With r2SCAN, we obtain for cesium thallium ruthenium fluoride (Cs$_2$TlRuF$_6$) [#225] a heat of formation of -2.4 eV/atom.
With r2SCAN, we obtain for BaRh2Zn2 [I4/mmm] a heat of formation of -0.3 eV/atom.
Calculations on strontium copper magnesium fluoride (SrCuMgF$_6$) [#163] with r2SCAN yield a heat of formation of -3.3 eV/atom.
Calculations on Sc2ZrRh5B2 [P4/mbm] with r2SCAN yield a heat of formation of -0.9 eV/atom.
Calculations on the Ta-Cr compound Ta$_2$Cr [#63] with r2SCAN yield a heat of formation of 0.1 eV/atom.
With r2SCAN, we obtain for the Zr-Co-In compound Zr$_3$Co$_2$In$_2$ [#65] a heat of formation of -0.3 eV/atom.
Calculations on Sc8As3Te4Se [R-3m] with r2SCAN yield a heat of formation of -1.5 eV/atom.
With r2SCAN, we obtain for potassium barium cadmium hydride (K$_2$BaCd$_2$H$_8$) [#166] a heat of formation of -0.3 eV/atom.
With r2SCAN, we obtain for FePt2Zr [#139] a heat of formation of -0.8 eV/atom.
With r²SCAN+U, we obtain for thallium molybdenum fluoride (Tl$_3$MoF$_6$) [#166] a heat of formation of -2.3 eV/atom.
Calculations on the Sr-Pd-Pt-Sn compound Sr$_2$PdPt$_4$Sn$_3$ [#115] with r2SCAN yield a heat of formation of -0.8 eV/atom.
With r2SCAN, we obtain for Cr2CoPd9 [P4/mmm] a heat of formation of -0.1 eV/atom.
Calculations on Ga$_2$Te$_2$S [#44] with r²SCAN+rVV10 yield a heat of formation of -0.5 eV/atom.
With r²SCAN+rVV10, we obtain for europium iodide (EuI$_2$) [#61] a heat of formation of -1.9 eV/atom. Experimentally, EuI2 (P21/c) has a formation enthalpy of -574.6 kJ/mol (298 K, Knudsen effusion).
With r²SCAN+rVV10, we obtain for cesium neodymium promethium selenide (Cs$_4$NdPm$_3$Se$_8$) [#166] a heat of formation of -2.0 eV/atom.
With r2SCAN, we obtain for the Mg-Ti-Cu compound Mg$_{14}$TiCu [#187] a heat of formation of 0.1 eV/atom.
Calculations on RbLiPuCl5 [C2/c] with r²SCAN+U yield a heat of formation of -2.3 eV/atom.
With r2SCAN, we obtain for the La-Mg-Pt-Al compound La$_2$Mg$_3$Pt$_2$Al [#8] a heat of formation of -0.8 eV/atom.
With r2SCAN, we obtain for titanium cobalt arsenide (Ti$_2$CoAs) [#11] a heat of formation of -0.7 eV/atom.
Calculations on the Y-Sc-Au compound YScAu$_4$ [#123] with r2SCAN yield a heat of formation of -0.9 eV/atom.
With r²SCAN+U, we obtain for rubidium plutonium fluoride (Rb$_3$PuF$_6$) [#5] a heat of formation of -3.4 eV/atom.
Calculations on barium aluminum molybdenum oxide (Ba$_2$AlMoO$_6$) [#12] with r²SCAN+U yield a heat of formation of -2.9 eV/atom.
Calculations on strontium copper zinc germanide (Sr$_2$Cu$_4$ZnGe$_3$) [#115] with r2SCAN yield a heat of formation of -0.3 eV/atom.
Calculations on zinc palladium gold oxide (ZnPd$_2$AuO$_6$) [#65] with r2SCAN yield a heat of formation of -0.6 eV/atom.
With r²SCAN+U, we obtain for bismuth manganese scandium oxide (Bi$_4$Mn$_3$ScO$_{12}$) [#5] a heat of formation of -1.9 eV/atom.
Calculations on Nb2PdSe2S4 [C2/m] with r²SCAN+rVV10 yield a heat of formation of -0.9 eV/atom.
Calculations on molybdenum nitride (Mo$_2$N$_3$) [#8] with r2SCAN yield a heat of formation of -0.5 eV/atom.
With r2SCAN, we obtain for the Y-Ru-Zn compound Y$_2$Ru$_5$Zn$_5$ [#47] a heat of formation of -0.2 eV/atom.
With r²SCAN+rVV10, we obtain for potassium lithium zirconium selenide (KLiZrSe$_3$) [#11] a heat of formation of -1.6 eV/atom.
Calculations on CaEuNCl [#160] with r2SCAN yield a heat of formation of -1.8 eV/atom.
With r2SCAN, we obtain for the Zr-Ag-Al compound ZrAgAl [#63] a heat of formation of -0.3 eV/atom.
With r2SCAN, we obtain for NiIn10S10 [Pbam] a heat of formation of -0.6 eV/atom.